DFT results

## Ge3N4 in I-43d
optB88-vdW results
V/N: 11.8 Å^3/atom

## zinc-blende CdTe in F4̄3m
RPBE+D3 results
V/N: 35.3 Å^3/atom
expt.: volume 34.01 Å³/atom (diffraction)

## ordered W₀.₂₅Mo₀.₇₅Te₀.₇₅S₀.₅Se₀.₇₅ in Pm
rev-vdW-DF2 results
V/N: 21.7 Å^3/atom

## Sn7Si in P-43m
PBEsol results
V/N: 32.8 Å^3/atom

## Be2Zn3O5 in Imm2
PBEsol results
V/N: 9.6 Å^3/atom

## Te in C2
r²SCAN+D3(BJ) results
V/N: 34.4 Å^3/atom
expt.: Te (P3121): volume 33.94 Å³/atom (diffraction)

## ordered PbS₀.₅Se₀.₅ in P4/mmm
r2SCAN results
V/N: 28.1 Å^3/atom

## HfW in Pm-3m
MACE-MPA-0 (machine-learned potential) results
V/N: 19.0 Å^3/atom

## TaMoN₂ in P3̄m1
MACE-MPA-0 (machine-learned potential) results
V/N: 10.5 Å^3/atom

## TiO2 in P42/nmc
r2SCAN results
V/N: 9.8 Å^3/atom
expt.: TiO2 (P42/mnm): volume 10.41 Å³/atom (diffraction)

## WS₂ in P6₃/mmc
PBE+D3(BJ) results
V/N: 17.4 Å^3/atom
expt.: volume 17.68 Å³/atom (diffraction)

## R-Nb₂O₅
SevenNet-0 (machine-learned potential) results
V/N: 14.7 Å^3/atom
expt.: volume 14.64 Å³/atom (diffraction)

## alpha-quartz SiO₂
rigid-ion Morse (force field) results
V/N: 12.7 Å^3/atom
expt.: volume 12.57 Å³/atom (diffraction)

## W2HfSnS8 in C2/m
PET-OMAD-S (machine-learned potential) results
V/N: 20.7 Å^3/atom

## ordered In₀.₅Al₀.₅As₀.₃₇₅P₀.₁₂₅Sb₀.₅ in R3m
PBE results
V/N: 29.5 Å^3/atom

## Hf₄N₃ in I4/mmm
MACE-MPA-0 (machine-learned potential) results
V/N: 13.3 Å^3/atom

## Mg₃Zn₂CdTe₆ in P31m
r2SCAN results
V/N: 32.2 Å^3/atom

## ZrCuSiAs in P4/nmm
PBEsol results
V/N: 15.8 Å^3/atom

## Ca4HfZr3S12 in Pm
PBEsol results
V/N: 20.9 Å^3/atom

## ordered Al₀.₅Ga₀.₅As in P4/mmm
LDA results
V/N: 18.1 Å^3/atom

## ordered Sn₁.₅Ge₁.₅C in R3m
PET-MAD-S 1.6 (machine-learned potential) results
V/N: 20.8 Å^3/atom

## Ca₂OsH₆ in Fm3̄m
PBE results
V/N: 10.6 Å^3/atom

## Sc3AlGaN5 in Imm2
PET-OMat-S (machine-learned potential) results
V/N: 10.6 Å^3/atom

## CaGe₂Sn₃O₆ in Cm
PBEsol results
V/N: 16.4 Å^3/atom

## In₃P₂As in Imm2
CHGNet 0.3.0 (machine-learned potential) results
V/N: 27.5 Å^3/atom

## Pt₃Au in Pm3̄m
PET-MAD-S 1.6 (machine-learned potential) results
V/N: 15.8 Å^3/atom

## ordered Ta₁.₅Nb₀.₅VAs₀.₅P₂.₅ in Cm
MACE-MPA-0 (machine-learned potential) results
V/N: 15.2 Å^3/atom

## Ge2N2O in Cmc21
PBEsol results
V/N: 13.9 Å^3/atom
expt.: volume 13.68 Å³/atom (diffraction)

## Li₂SrNb₂O₇ in Cmcm
MACE-MPA-0+D3(BJ) (machine-learned potential) results
V/N: 12.0 Å^3/atom
expt.: volume 11.74 Å³/atom (diffraction)

## W₂MoGe₂Si₄ in C2/m
PET-OMat-S (machine-learned potential) results
V/N: 14.2 Å^3/atom

## VNbC2 in P-6m2
PET-OMat-S (machine-learned potential) results
V/N: 10.5 Å^3/atom

## rock-salt CaO in Fm-3m
MACE-MPA-0+D3(BJ) (machine-learned potential) results
V/N: 13.7 Å^3/atom
expt.: volume 13.94 Å³/atom (298 K, diffraction)